rhombohedral BiBr6Li2Na in R-3, ε_biax = +0.75% in the (0001) plane by PET-MAD-S 1.6+D3(BJ) (machine-learned potential) -> average volume per atom 28.3 Å3/atom
tetragonal AlHfZr2 in P4/mmm by optPBE-vdW -> average volume per atom 20.9 Å3/atom
L12 Rh3Zr in Pm-3m by DFT-HSE06 -> average volume per atom 14.9 Å3/atom; vs experimental value: volume = 14.68 Å³/atom (diffraction)
trigonal CuLaMgP2 in P3m1, ε_biax = -1.6% in the (11-20) plane by r2SCAN+SOC -> average volume per atom 20.2 Å3/atom
trigonal MoS3Sn2Te3 in P3m1 by rVV10 -> average volume per atom 26.1 Å3/atom
monoclinic Cs2O2S2W in C2/c, ε_biax = -0.75% in the (001) plane by r2SCAN+rVV10+SOC -> average volume per atom 27.3 Å3/atom
tetragonal CrCu8 in I4/mmm by HSEsol -> average volume per atom 12.0 Å3/atom
baddeleyite-type NNbO in P21/c by PET-MAD-S 1.6 (machine-learned potential) -> average volume per atom 10.8 Å3/atom; vs experimental value: volume = 10.65 Å³/atom (diffraction)
monoclinic CoNi4Pt in P2/m by PET-OMat-S (machine-learned potential) -> average volume per atom 11.7 Å3/atom
hexagonal Ir6TaW in P-6m2 by DFT-r2SCAN -> average volume per atom 14.6 Å3/atom
tetragonal AlPdRhZn in P4mm, under an applied pressure of 12 GPa by DFT-PBEsol -> average volume per atom 12.7 Å3/atom
tetragonal hafnium zirconate (HfZrO4) in I-4m2, ε_biax = +1.5% in the (001) plane by DFT-r2SCAN -> average volume per atom 14.3 Å3/atom